First-principles data

HSE06+D3(BJ) run on bismuthinite (Bi2S3) in Pnma, -2% uniaxial strain along [001] finished: calculated band gap = 2.0 eV [measured: unstrained Bi2S3 (orthorhombic, Pnma): band gap 1.3 eV]
DFT (LDA) run on Hf₄Cr₃C₂N₅ in R3m finished: calculated band gap = 0.0 eV
DFT (PBEsol) run on thortveitite-type Mg2As2O7 in C2/m, +2% uniaxial strain along [010] finished: threshold energy for strong absorption (10 per micrometer) = 4.463 eV, power reflection coefficient at 589 nm = 9.793 %, refractive index at 589 nm = 1.911, 589 nm extinction coefficient = 0.000, refractive index at 193 nm = 1.956, 193 nm extinction coefficient = 0.427
DFT (PBEsol) run on Nb5Mn4Rh in P4/mmm finished: DOS within ~0.2 eV of EF = 0.737 states/eV per atom
MACE-MPA-0 (machine-learned potential) run on Fe3CoPt4 in C2/m finished: bulk modulus B = 213 GPa
DFT (r2SCAN) run on YAl₅As₅Se in P1 finished: heat of formation = -0.6 eV/atom
DFT (LDA) run on Rb₂MoF₆ in P3̄m1 finished: DOS within ~0.2 eV of EF = 0.836 states/eV per atom, spin polarization P close to the Fermi level = 100 %, highest spin moment of any atom = 1.588 μ_B
hybrid DFT (HSE06) run on HfTi2PdNi3Sb4 in Pm finished: DOS within ~0.4 eV of EF = 0.271 states/eV per atom
DFT (PBEsol) run on Cs₂Li₂RhO₄ in Immm, under biaxial strain of +1% in the (001) plane finished: mean atomic volume = 16 Å3/atom
DFT (PBEsol) run on Na2VS2F in C2/m, at 16 GPa finished: DOS within ~0.4 eV of EF = 0.299 states/eV per atom, highest spin moment of any atom = 0.375 μ_B
hybrid DFT (HSE06) run on Nb4Mo8IrRh3 in Cm, -1.5% biaxial strain in the (001) plane finished: calculated band gap = 0.0 eV
PBEsol+SOC run on Ti₃MoSi₄ in Pmmm, under biaxial strain of +3% in the (001) plane finished: calculated band gap = 0.0 eV
rVV10 run on alpha-O in C2/m, under biaxial strain of -4.5% in the (100) plane finished: unit cell dimension a = 5.903 Å, unit-cell parameter b = 3.201 Å, c = 4.049 Å, ρ = 1.613 g cm⁻³, mean NN distance = 1.228 Å, d_min(O–first shell) = 1.228 Å [measured: unstrained O2 (α, C2/m): density 1538 kg/m³]
DFT (PBEsol) run on SmMnSi in P4/nmm finished: DOS within ~0.2 eV of EF = 3.431 states/eV per atom, spin polarization P close to the Fermi level = 69.37 %, highest spin moment of any atom = 5.469 μ_B
DFT (LDA) run on Nb₅Mo₃ in P4/mmm, under an applied pressure of 20 GPa finished: power reflection coefficient at 589 nm = 62.18 %, refractive index at 589 nm = 3.638, 589 nm extinction coefficient = 4.119, refractive index at 193 nm = 1.030, 193 nm extinction coefficient = 3.385
rev-vdW-DF2 run on TaS₂ in R3̄m, +1% strain applied along the [0001] axis finished: mean atomic volume = 20 Å3/atom [measured: unstrained TaS2 (Fmm2): volume 35.06 Å³/atom (diffraction)]
DFT (LDA) run on ZrNbV₂Ge₂ in P4mm (remark: doubtful: it includes the strain energy of another functional's geometry) finished: heat of formation = -0.6 eV/atom
rev-vdW-DF2 run on Mo₃S₄Te₂ in P3m1, under biaxial strain of -3% in the (0001) plane finished: strain energy per atom = 28.49 meV/atom, mean in-plane stress σ∥ (positive = tensile) = -7.122 GPa
hybrid DFT (HSE06) run on AgGaS₂ in R3m finished: threshold energy for strong absorption (10 per micrometer) = 3.276 eV, power reflection coefficient at 589 nm = 23.88 %, refractive index at 589 nm = 2.911, 589 nm extinction coefficient = 0.048, refractive index at 193 nm = 2.183, 193 nm extinction coefficient = 1.728 [measured: AgGaS2 (chalcopyrite, I-42d): refractive index 2.32]
rigid-ion Morse (force field) run on ZnCoO₂ in Pmmm (remark: doubtful) finished: mean atomic volume = 9 Å3/atom
hybrid DFT (HSE06) run on Mg₂ZnHgSSe₃ in Pm, under an applied pressure of 2 GPa finished: unit cell dimension a = 6.683 Å, unit-cell parameter b = 4.102 Å, c = 7.138 Å, ρ = 4.952 g cm⁻³, mean NN distance = 2.450 Å, d_min(S–first shell) = 2.422 Å
hybrid DFT (HSE06) run on HfVS₂Se₂ in P3̄m1, in the unit cell of HfTaS₂Se₂ finished: highest spin moment of any atom = 1.386 μ_B
mBEEF run on LaCdIn₂Al₄ in P4/mmm, uniaxial ε_[110] = +3%, ε⊥ = 0 finished: DOS within ~0.2 eV of EF = 0.355 states/eV per atom, strain energy per atom = 4.400 meV/atom, tension-positive uniaxial stress = 2.148 GPa
HSE06+D3 run on Mo₃S₄Se₂ in Cm, under biaxial strain of +1.5% in the (001) plane finished: calculated band gap = 1.5 eV